DFT results

[GGA-PBEsol] La2SmAg [I4/mmm] (remark: not the ground state): volume = 29.9 Å³/atom
[r²SCAN+rVV10] Mg3HfTi2Pt6 [Cmmm, no. 65]: density of states within about 0.4 eV of the Fermi level = 0.397 states/eV per atom, spin polarisation near the Fermi level = 18.72 %, largest spin moment on one atom = 0.640 μB
[MACE-MPA-0 (machine-learned potential)] ordered Cd0.25Mg0.75S [Pmm2, no. 25]: volume = 23.9 Å³/atom
[r²SCAN+SOC] Pb2HfNbO6 [P4/mmm, no. 123], P4/mmm ordered phase, 67% dissimilar pairs: calculated band gap = 0.00 eV
[LDA] Ga2Al2B3Sb7 [R3m]: calculated band gap = 0.00 eV
[MACE-MPA-0 (machine-learned potential)] EuCo4P3 [P4/mmm, no. 123]: formation energy = -0.78 eV/atom
[r²SCAN] Y5As [R-3m, no. 166]: density of states within about 0.2 eV of the Fermi level = 1.289 states/eV per atom, shear modulus (Hill average) = 18.65 GPa, Young's modulus (Hill average) = 48.70 GPa, elastic constant C11 = 76.42 GPa, elastic constant C12 = 31.75 GPa, elastic constant C13 = 22.30 GPa
[rigid-ion Morse (force field)] MgGeO3 [Pbca], -1.5% biaxial strain in the (001) plane (remark: without LO-TO splitting): highest zone-center phonon = 1036 cm-1 [measured: unstrained MgGeO3 (Pbca): highest zone-centre phonon = 903 cm⁻¹ (powder, micro-Raman spectroscopy)]
[HSE] InTi4NiSe8 [F-43m, no. 216], same cell size and shape as InCr4NiSe8: calculated band gap = 0.00 eV
[r²SCAN] In5AlAs2P4 [P1], +0.5% biaxial strain in the (010) plane: hole mass (harmonic mean over directions) = 0.212 m_e, energy relative to the unstrained cell = 0.446 meV/atom, mean in-plane stress, positive in tension = 0.572 GPa
[LDA] AlB4NP4 [R3m, no. 160]: volume = 11.4 Å³/atom
[r²SCAN] ZrMoCN [R3m], at 3 GPa: change in volume = -1.037 %
[GGA-PBEsol] MoCu3Al6 [P3m1, no. 156]: formation energy = -0.12 eV/atom
[HSE] FeTaNbO6 [Cm], spins 120° spiral: calculated band gap = 2.89 eV
[GGA-PBEsol] Sc6CoNi [Pmmm, no. 47]: magnetic moment = 0.07 μB/atom
[HSE06+D3(BJ)] C6H8As2 [P21/c, no. 14]: electron effective mass = 0.48 m_e